Simulation summary

## FeCo2PtN (P4/mmm), -2% biaxial strain in the (001) plane
DFT (LDA) results
mean atomic volume: 10 Å³ per atom

## beta-PbO (Pbcm), at 0.5 GPa
rev-vdW-DF2 results
mean atomic volume: 19 Å³ per atom
experiment: PbO (Pbcm) at ambient pressure: volume 19.22 Å³/atom (diffraction)

## SrTiN2O8 (C2/c), -1.2% biaxial strain in the (100) plane
CHGNet 0.3.0+D3(BJ) (machine-learned potential) results
mean atomic volume: 11 Å³ per atom

## Y4N2STeSe (P1)
SevenNet-l3i5+D3(BJ) (machine-learned potential) results
mean atomic volume: 22 Å³ per atom

## Pb2BeSTe2 (I4/mmm)
DFT-r2SCAN results
mean atomic volume: 31 Å³ per atom

## K4Ta3NbO12 (Im-3m), -2% biaxial strain in the (111) plane
DFT-HSE06 results
mean atomic volume: 12 Å³ per atom

## Ba2Au3Se2Te2 (I4/mmm)
DFT-PBEsol results
mean atomic volume: 32 Å³ per atom

## La2Sn2O7 (Fd-3m), -1.5% uniaxial strain along [110]
PET-OMAD-S (machine-learned potential) results
mean atomic volume: 14 Å³ per atom

## ZrPtGe2 (P4/nmm)
DFT-r2SCAN results
mean atomic volume: 17 Å³ per atom

## In2BAl2N5 (I-4m2)
DFT-PBEsol results
mean atomic volume: 11 Å³ per atom

## Ba2CoAuN2 (Pmmm)
DFT-PBEsol results
mean atomic volume: 19 Å³ per atom

## MoCo4Pt (F-43m), +2% biaxial strain in the (001) plane
DFT-r2SCAN results
remark: doubtful
mean atomic volume: 13 Å³ per atom

## Fe4IrPdSi2 (P-4m2)
DFT-PBEsol results
mean atomic volume: 12 Å³ per atom

## In4GaN5 (I-4), +2.4% biaxial strain in the (001) plane
DFT-PBEsol results
mean atomic volume: 15 Å³ per atom

## Ta3Ni4 (I4/mmm)
DFT-PBEsol results
mean atomic volume: 14 Å³ per atom

## Cu5Zn2Ga (I4/mmm), +1.2% uniaxial strain along [110]
DFT-PBEsol results
mean atomic volume: 12 Å³ per atom